Simulation summary

When Au2ScCa (P4/mmm, #123) is calculated with r²SCAN, the V/N is 21.0 Å³ per atom.
We ran r2SCAN+rVV10 on Y3TeSe2 (P-3m1, #164) and found that its V/N is 25.3 Å³ per atom.
When Nb2Te2Se (C2/m, #12) is calculated with r²SCAN, the V/N is 23.6 Å³ per atom.
We ran r2SCAN+rVV10 on KTlS3 (Cmc21) and found that its V/N is 26.0 Å³ per atom.
We ran r²SCAN on V6RhAs (Pm-3) and found that its V/N is 13.3 Å³ per atom.
We ran r²SCAN on OsRb2O2F4 (C2/m, #12) and found that its V/N is 16.4 Å³ per atom.
When AlY3Si3 (Cmcm, #63) is calculated with r²SCAN, the V/N is 20.8 Å³ per atom.
When La2ScZrAs4 (P2/m) is calculated with r²SCAN, the V/N is 24.6 Å³ per atom.
When ZrCdRbF7 (Cmcm, #63) is calculated with r²SCAN, the V/N is 16.1 Å³ per atom.
When SrZrCu4Al2 (P-6m2) is calculated with r²SCAN, the V/N is 17.9 Å³ per atom.
When Rb2Au2Sn (C2/c) is calculated with r²SCAN, the V/N is 31.9 Å³ per atom.
When Y8P4Se3 (C2/m, #12) is calculated with r²SCAN, the V/N is 24.5 Å³ per atom.
We ran r2SCAN+U+rVV10 on Ag3MoCl8 (C222) and found that its V/N is 24.1 Å³ per atom.
We ran r2SCAN+rVV10 on SnUNa2Se4 (P2/m, #10) and found that its V/N is 26.3 Å³ per atom.
When Cd3Te2O6Br2 (C2/m, #12) is calculated with r2SCAN+rVV10, the V/N is 19.2 Å³ per atom.
We ran r²SCAN on UEu2O5 (C2/c, #15) and found that its V/N is 15.5 Å³ per atom.
When Al2Ni2La3 (Pbcm, #57) is calculated with r²SCAN, the V/N is 23.1 Å³ per atom.
When AmCu2La3Ra2O10 (Amm2, #38) is calculated with r2SCAN+U, the V/N is 15.3 Å³ per atom.
When In3AuY (I4mm, #107) is calculated with r²SCAN, the V/N is 24.3 Å³ per atom.
We ran r²SCAN on Ti2Zr4C3S3 (C2/c, #15) and found that its V/N is 14.6 Å³ per atom.
We ran r²SCAN on PdFeP6 (C2/m, #12) and found that its V/N is 15.4 Å³ per atom.
We ran r²SCAN on Fe9ZnGe2 (I4/mmm) and found that its V/N is 12.1 Å³ per atom.
When Au2Ba3Si4 (C2/m, #12) is calculated with r²SCAN, the V/N is 26.7 Å³ per atom.
As measured, Ba3P4O13 (P-1) has a volume of 15.02 Å³/atom (293 K, diffraction). We ran r²SCAN on Ba3P4O13 (P1, #1) and found that its V/N is 15.3 Å³ per atom.